Computed values

VTaC$_2$ [P4/mmm], keeping the TaNbC$_2$ lattice by DFT-PBE => C$_{13}$ 94.91 GPa, C$_{33}$ 435.6 GPa, C$_{44}$ 154.3 GPa, Poisson's ratio (Hill) 0.193, polycrystalline longitudinal elastic wave velocity v$_l$ 6.740 km s⁻¹, v$_t$ (polycrystal) 4.157 km s⁻¹
B$_2$CS [P3m1] by DFT (LDA) (remark: doubtful: it relaxed to a cell whose proportions differ from the given one's by over 8%) => C$_{13}$ 63.65 GPa, C$_{33}$ 207.0 GPa, C$_{44}$ 152.2 GPa, Poisson's ratio (Hill) 0.121, polycrystalline longitudinal elastic wave velocity v$_l$ 11.46 km s⁻¹, v$_t$ (polycrystal) 7.528 km s⁻¹
AlB2-type MgB2 [P6/mmm] by DFT-PBE => C$_{13}$ 39.38 GPa, C$_{33}$ 257.2 GPa, C$_{44}$ 71.50 GPa, Poisson's ratio (Hill) 0.182, polycrystalline longitudinal elastic wave velocity v$_l$ 10.78 km s⁻¹, v$_t$ (polycrystal) 6.720 km s⁻¹; vs experiment: Poisson's ratio = 0.181 (ceramic, resonant ultrasound spectroscopy)
SnSi$_4$Ge$_5$ [I$\bar{4}$m2] by DFT (r2SCAN) => C$_{13}$ 48.81 GPa, C$_{33}$ 134.8 GPa, C$_{44}$ 66.71 GPa, Poisson's ratio (Hill) 0.207, empirical-model Hv 8.490 GPa, polycrystalline longitudinal elastic wave velocity v$_l$ 5.909 km s⁻¹
delta′-NbN [P63/mmc] by DFT (LDA) => C$_{13}$ 191.7 GPa, C$_{33}$ 680.6 GPa, C$_{44}$ 222.7 GPa
chalcopyrite zinc silicon diarsenide by DFT-PBEsol => C$_{13}$ 55.98 GPa, C$_{33}$ 113.2 GPa, C$_{44}$ 57.92 GPa, Poisson's ratio (Hill) 0.254, polycrystalline longitudinal elastic wave velocity v$_l$ 5.333 km s⁻¹, v$_t$ (polycrystal) 3.062 km s⁻¹
Y$_2$MgS$_4$ [P$\bar{6}$m2] by DFT-PBE => C$_{13}$ 37.27 GPa, C$_{33}$ 119.3 GPa, C$_{44}$ 5.54 GPa, Poisson's ratio (Hill) 0.428, polycrystalline longitudinal elastic wave velocity v$_l$ 4.819 km s⁻¹, v$_t$ (polycrystal) 1.713 km s⁻¹
columbium carbide [P$\bar{6}$m2] by DFT-PBEsol => C$_{13}$ 145.6 GPa, C$_{33}$ 719.6 GPa, C$_{44}$ 46.07 GPa
TiHfN$_2$ [P4/mmm], keeping the HfZrN$_2$ lattice by DFT (LDA) => C$_{13}$ 79.17 GPa, C$_{33}$ 406.8 GPa, C$_{44}$ 131.3 GPa, Poisson's ratio (Hill) 0.199, polycrystalline longitudinal elastic wave velocity v$_l$ 6.416 km s⁻¹, v$_t$ (polycrystal) 3.932 km s⁻¹
SnAlBa [P$\bar{6}$m2], keeping the BaAlGe lattice by DFT-PBEsol => C$_{13}$ 37.95 GPa, C$_{33}$ 84.27 GPa, C$_{44}$ 41.15 GPa, Poisson's ratio (Hill) 0.270, polycrystalline longitudinal elastic wave velocity v$_l$ 4.700 km s⁻¹, v$_t$ (polycrystal) 2.639 km s⁻¹
Al$_2$InP$_2$Sb [P3m1] by DFT-PBE => C$_{13}$ 31.65 GPa, C$_{33}$ 123.6 GPa, C$_{44}$ 28.77 GPa, Poisson's ratio (Hill) 0.267, empirical-model Hv 5.067 GPa, polycrystalline longitudinal elastic wave velocity v$_l$ 5.260 km s⁻¹
B$_2$NP [R3m] by GFN1-xTB (tight binding) => C$_{13}$ 94.00 GPa, C$_{33}$ 579.8 GPa, C$_{44}$ 161.2 GPa, Poisson's ratio (Hill) 0.184, empirical-model Hv 25.79 GPa, polycrystalline longitudinal elastic wave velocity v$_l$ 11.97 km s⁻¹
Al$_2$NiRu [P4/mmm] by DFT (r2SCAN) => C$_{13}$ 121.7 GPa, C$_{33}$ 352.5 GPa, C$_{44}$ 119.6 GPa
elemental ruthenium by DFT-PBE => C$_{13}$ 174.2 GPa, C$_{33}$ 653.9 GPa, C$_{44}$ 189.6 GPa, Poisson's ratio (Hill) 0.240, polycrystalline longitudinal elastic wave velocity v$_l$ 6.925 km s⁻¹, v$_t$ (polycrystal) 4.049 km s⁻¹; vs experiment: C13 = 168.2 GPa (hcp), C33 = 624 GPa (hexagonal, single crystal, 298 K), C44 = 180.6 GPa (hcp, single crystal, 298 K, adiabatic), Poisson's ratio = 0.25 (hcp, 298 K, annealed), longitudinal speed of sound = 6530 m/s, transverse speed of sound = 3740 m/s (hcp)
LiGaC [P63/mmc] by DFT-PBE => C$_{13}$ 10.53 GPa, C$_{44}$ 24.44 GPa, Poisson's ratio (Hill) 0.262, polycrystalline longitudinal elastic wave velocity v$_l$ 5.775 km s⁻¹, v$_t$ (polycrystal) 3.278 km s⁻¹, θ$_D$ from the mean sound velocity 466.5 K
GaInS$_2$ [P$\bar{6}$m2] by PBE+D3 => C$_{13}$ 13.27 GPa, C$_{33}$ 46.21 GPa, C$_{44}$ 13.18 GPa
TlKCl$_2$ [P$\bar{3}$m1] by DFT-PBEsol => C$_{13}$ 16.37 GPa, C$_{33}$ 38.66 GPa, C$_{44}$ 13.04 GPa, Poisson's ratio (Hill) 0.326, polycrystalline longitudinal elastic wave velocity v$_l$ 2.739 km s⁻¹, v$_t$ (polycrystal) 1.392 km s⁻¹
lead zirconate titanate 50/50 [P4/mmm] by DFT-PBEsol => C$_{13}$ 106.2 GPa, C$_{33}$ 316.5 GPa, C$_{44}$ 78.00 GPa, Poisson's ratio (Hill) 0.286, polycrystalline longitudinal elastic wave velocity v$_l$ 6.021 km s⁻¹, v$_t$ (polycrystal) 3.296 km s⁻¹
wurtzite CdS [P63mc] by DFT-PBE => C$_{13}$ 37.24 GPa, C$_{33}$ 85.84 GPa, C$_{44}$ 15.04 GPa, Poisson's ratio (Hill) 0.354, polycrystalline longitudinal elastic wave velocity v$_l$ 4.069 km s⁻¹, v$_t$ (polycrystal) 1.936 km s⁻¹; vs experiment: C13 = 46.2 GPa (hexagonal, single crystal), C33 = 94.4 GPa (greenockite, single crystal, 298 K), C44 = 14.89 GPa (hexagonal (6mm), single crystal), Poisson's ratio = 0.38 (hexagonal, 293 K, polycrystal average from single-crystal data), longitudinal speed of sound = 4500 m/s (hexagonal, point group 6mm, single crystal, extensional mode), transverse speed of sound = 1.76 km/s
zinc silicon nitride [R3m] by PBEsol+D3 => C$_{13}$ 98.31 GPa, C$_{33}$ 373.8 GPa, C$_{44}$ 64.07 GPa
HfSi$_5$N$_8$ [R$\bar{3}$m] by DFT-PBEsol => C$_{13}$ 118.0 GPa, C$_{33}$ 527.1 GPa, C$_{44}$ 178.9 GPa, Poisson's ratio (Hill) 0.212, polycrystalline longitudinal elastic wave velocity v$_l$ 9.652 km s⁻¹, v$_t$ (polycrystal) 5.837 km s⁻¹
SrAlGeH [P3m1] by DFT (LDA) => C$_{13}$ 26.21 GPa, C$_{33}$ 63.40 GPa, C$_{44}$ 46.42 GPa, Poisson's ratio (Hill) 0.188, polycrystalline longitudinal elastic wave velocity v$_l$ 5.199 km s⁻¹, v$_t$ (polycrystal) 3.223 km s⁻¹
BAl3P2As2 [P3m1] by r2SCAN+D3(BJ) => C$_{13}$ 44.80 GPa, C$_{33}$ 225.1 GPa, C$_{44}$ 42.37 GPa, Poisson's ratio (Hill) 0.260, empirical-model Hv 8.050 GPa, polycrystalline longitudinal elastic wave velocity v$_l$ 7.095 km s⁻¹
Cu$_2$ClI [P3m1] by GFN1-xTB (tight binding) => C$_{13}$ 39.56 GPa, C$_{33}$ 83.75 GPa, C$_{44}$ 11.00 GPa
In$_2$AsSb [P$\bar{4}$m2] by DFT-PBEsol (remark: doubtful) => C$_{13}$ 38.48 GPa, C$_{33}$ 69.32 GPa, C$_{44}$ 28.38 GPa
TaLi$_2$SbO$_6$ [R$\bar{3}$] by DFT-PBEsol => C$_{13}$ 109.7 GPa, C$_{33}$ 287.8 GPa, C$_{44}$ 123.5 GPa, Poisson's ratio (Hill) 0.226, polycrystalline longitudinal elastic wave velocity v$_l$ 6.733 km s⁻¹, v$_t$ (polycrystal) 4.008 km s⁻¹
InBSb2 [P3m1] by DFT-PBEsol => C$_{13}$ 45.19 GPa, C$_{33}$ 133.8 GPa, C$_{44}$ 21.40 GPa, Poisson's ratio (Hill) 0.332, empirical-model Hv 3.255 GPa, polycrystalline longitudinal elastic wave velocity v$_l$ 3.764 km s⁻¹
In$_2$TeSe [P6$_3$mc] by r2SCAN+D3(BJ) => C$_{13}$ 10.15 GPa, C$_{33}$ 30.36 GPa, C$_{44}$ 7.91 GPa, Poisson's ratio (Hill) 0.264
SnTi$_2$PbO$_6$ [P4mm] by DFT-PBEsol => C$_{13}$ 66.00 GPa, C$_{33}$ 47.01 GPa, C$_{44}$ 41.57 GPa, Poisson's ratio (Hill) 0.268, polycrystalline longitudinal elastic wave velocity v$_l$ 4.348 km s⁻¹, v$_t$ (polycrystal) 2.447 km s⁻¹
VAu$_3$Se$_3$S [R3m] by DFT-PBE => C$_{13}$ 24.19 GPa, C$_{33}$ 51.63 GPa, C$_{44}$ 16.61 GPa
AlGa$_2$Sb$_3$ [I$\bar{4}$m2] by DFT (LDA) => C$_{13}$ 40.25 GPa, C$_{33}$ 88.02 GPa, C$_{44}$ 42.24 GPa, Poisson's ratio (Hill) 0.250, empirical-model Hv 5.095 GPa, polycrystalline longitudinal elastic wave velocity v$_l$ 4.387 km s⁻¹
Al$_2$AsSb [R3m] by DFT-PBEsol => C$_{13}$ 33.06 GPa, C$_{33}$ 120.0 GPa, C$_{44}$ 28.98 GPa